DFT results

CH3SiNO (Pnma), +1% biaxial strain in the (001) plane; HSE06+D3; computed smallest direct gap: 7.214 eV; energy relative to the unstrained cell: 0.143 meV/atom; mean in-plane stress, positive in tension: 0.136 GPa
Mg2Cd3ZnO6 (P2/m), -0.5% uniaxial strain along [010]; GGA-PBEsol; computed smallest direct gap: 0.746 eV
orthorhombic C2H6IAs (Pbca, #61); r2SCAN+D3(BJ)-ATM; computed smallest direct gap: 3.179 eV
rhombohedral ordered Hg0.75Zn0.25Te (R3m, #160); HSE; computed smallest direct gap: 0.275 eV
monoclinic ordered Ga0.25Al0.75As0.5P0.5 (Pm, #6), uniaxial strain ε = -4.5% along [010]; HSE06@PBE; computed smallest direct gap: 1.754 eV
Cd3Zn2Se3TeS (Cm); HSE; computed smallest direct gap: 1.324 eV
monoclinic ordered Al0.5Ga0.5Te (Cm, #8); HSE06+D3; computed smallest direct gap: 1.834 eV; hole mass (harmonic mean over directions): 0.330 m_e
PdS2F2 (P-1); rev-vdW-DF2; computed smallest direct gap: 0.591 eV
trigonal ordered Cd0.5Hg0.5Se0.25Te0.75 (P3m1, #156); PBE0-1/3; computed smallest direct gap: 1.093 eV
hexagonal LaCuSe2 (P6_3/mmc, #194); HSE; computed smallest direct gap: 3.264 eV; median energy of the optical transitions: 6.284 eV
orthorhombic CaPbSn2O6 (Pmm2, #25), at 3 gigapascals; HSE06@PBE; computed smallest direct gap: 4.314 eV
LaIn2BiSe4 (P2/m), +2.4% biaxial strain in the (010) plane, other dimensions held; PBE0; computed smallest direct gap: 1.870 eV; median energy of the optical transitions: 4.170 eV
C8H4Cl2N2 (C2/c), at 2 GPa; rVV10; computed smallest direct gap: 2.340 eV
rhombohedral Sb2Se2Te (R-3m, #166), uniaxial strain ε = -1% along [0001]; vdW-DF-cx; computed smallest direct gap: 0.478 eV
cubic Sr2ScAgO6 (Fm-3m, #225); DD-r2SCANH; computed smallest direct gap: 1.590 eV
monoclinic KLiCd3O4 (Cm, #8); HSE; computed smallest direct gap: 2.046 eV
hexagonal ZrSe2 (P6_3mc, #186); HSE06+D3(BJ); computed smallest direct gap: 1.634 eV; shear modulus (Hill average): 26.48 GPa; Young's modulus (Hill average): 65.86 GPa; elastic constant C11: 126.3 GPa; elastic constant C12: 26.67 GPa; elastic constant C13: 13.47 GPa [experimental value: ZrSe2 (P-3m1): smallest direct gap 1.61 eV]
monoclinic SnPt3S8 (C2/m, #12), biaxially strained by +2.4% in the (100) plane; PBE0; computed smallest direct gap: 2.272 eV
vacancy-ordered double perovskite Rb2SeBr6 (Fm-3m), +2.4% uniaxial strain along [111], other dimensions held; DD-r2SCANH; computed smallest direct gap: 3.696 eV
CO2 (Pa-3), at 6 GPa; GW (G₀W₀@PBE); computed smallest direct gap: 10.68 eV
rhombohedral Ba2BiTaO6 (R-3, #148); DD-RSH-CAM; computed smallest direct gap: 4.218 eV; median energy of the optical transitions: 8.700 eV [experimental value: Ba2BiTaO6 (R-3): band gap 3.2 eV (film, 40 nm, optical absorption)]
CsInSnF6 (P312); PBEsol0; computed smallest direct gap: 5.672 eV
orthorhombic CBrN (Pmmn, #59), at 1.5 gigapascals; DD-r2SCANH; computed smallest direct gap: 8.202 eV
monoclinic Cd3Sn2Se2Te3 (C2/m, #12), lattice parameters set to Pb3Sn2Se2Te3 values; HISS (remark: doubtful); computed smallest direct gap: 1.071 eV
monoclinic ordered Hf0.5Ti0.5S1.5Se0.5 (Pm, #6), lattice parameters set to HfZrS3Se values; HSE06+D3(BJ); computed smallest direct gap: 1.058 eV
monoclinic C10Cl4N4S4 (P2_1/c, #14); HSE03; computed smallest direct gap: 2.250 eV
tetragonal NaLaTi2O6 (P4/mmm, #123), uniaxial strain ε = -1.6% along [110]; HSEsol; computed smallest direct gap: 3.600 eV
tungstenite (WS2) (P6_3/mmc, #194), applied [1-100]–[0001] shear of +2.4%; HSE06+D3; computed smallest direct gap: 2.357 eV; energy relative to the unstrained cell: 0.360 meV/atom; shear stress: 0.267 GPa [experimental value: WS2 (P63/mmc): smallest direct gap 1.97 eV (roughly, as the A exciton's energy, at an unstated temperature, by spectroscopic ellipsometry, on exfoliated multilayer flakes)]
cubic YGaBr6 (Fm-3m, #225); B3PW91; computed smallest direct gap: 2.288 eV
Sr2YInTe4 (P2/m); B1WC; computed smallest direct gap: 1.202 eV
triclinic C14H4Te12 (P-1, #2); HSE06+D3; computed smallest direct gap: 1.220 eV
orthorhombic SnHg2Zn2S5 (C222_1, #20); HSE12s; computed smallest direct gap: 1.414 eV